crystal	space group	system	functional	remark	result	observed
TaW3Si8	Fmmm	arsenic incorporated on the silicon sublattice (next to 5 Si and 5 W), 1 in 16	PBE	-	density of states within about 0.4 eV of the Fermi level 0.221 states/eV per atom	-
TaWS2Se2	P-6m2	-	r2SCAN	doubtful	density of states within about 0.4 eV of the Fermi level 0.364 states/eV per atom	-
Ca2AsCl	P3m1	neutral chlorine vacancy, under +1.5% of biaxial strain in the (0001) plane (on the ordered crystal's own axes), 36-atom cell	HSEsol	-	calculated gap between filled and empty levels 0.715 eV; largest spin moment on one atom 0.021 μB	-
(0001)-oriented β-Sn3N4 surface	-	6.9 Å film	PBEsol	-	ionization energy 5.86 eV	Sn3N4 (Fd-3m): ionisation energy = 5.9 eV (film)